Calculated properties

Q: What does PBE give for antiperovskite GaCr₃N (Pm3̄m, #221) (+3% [111] uniaxial strain, lateral dimensions fixed)?
A: The DOS within ~0.2 eV of EF is 1.095 states/eV per atom, the strain-induced change in total energy is 10.04 meV/atom and the σ (uniaxial, tension positive) is 9.486 GPa.

Q: What does LDA give for RbH (P6₃/mmc, #194)?
A: The lowest q = 0 optical phonon frequency ν_opt (minus sign if imaginary) is 56.24 cm-1.

Task: estimate the MACE-MPA-0+D3(BJ) (machine-learned potential) result for LiSbSe₂ (Cm, #8).
Answer: G_Hill 18.61 GPa, polycrystalline Young's modulus (Hill) 48.13 GPa, Poisson's ratio (Hill) 0.293, longitudinal sound velocity vl (polycrystalline) 3.486 km/s, transverse sound velocity vt of the polycrystalline aggregate 1.886 km/s and elastic Debye temperature θD 221.2 K

Q: What does PET-OMAD-S (machine-learned potential) give for VTiC₂ (R3̄m, #166) ((112̄0) biaxial strain, ε = -1%)?
A: The strain-induced change in total energy is 3.076 meV/atom and the mean in-plane stress (negative in compression) is -5.426 GPa.

Task: estimate the r²SCAN+rVV10 result for Pb2BiTaO6 (Pmm2).
Answer: formation energy -1.90 eV/atom

Q: What does PET-OMat-S (machine-learned potential) give for ThSb2 (P4/nmm) (remark: without LO-TO splitting)?
A: The top zone-centre optical mode is 134 cm-1.

Task: estimate the HSE06@PBE result for ordered Ga₀.₇₅Al₀.₂₅N (Cm, #8) (under biaxial strain of +3% in the (100) plane, other dimensions fixed).
Answer: calculated E_gap 2.93 eV
Experiment gives Ga0.75Al0.25N (alloy, P63mc) a band gap of 3.95 eV (film, 106 nm, 300 K, spectroscopic ellipsometry).

Q: What does PBEsol give for Ru₆Ge₂Si (P6̄, #174) ((0001) biaxial strain, ε = +1%)?
A: The calculated E_gap is 0.00 eV.

Q: What does r2SCAN give for HfTi4N5 (I4/m)?
A: The mean atomic volume is 10.0 Å³ per atom.

Task: estimate the PBEsol result for PdCoW₈Si₂ (P422, #89).
Answer: DOS within ~0.4 eV of EF 0.526 states/eV per atom

Task: estimate the LDA result for MgPbS₂ (R3m, #160) (at p = 6 GPa).
Answer: electron effective mass 0.46 m_e

Q: What does PBEsol give for Mg6ZnO7 (C2/m) (-1% biaxial strain in the (100) plane)?
A: The electron effective mass is 0.34 m_e.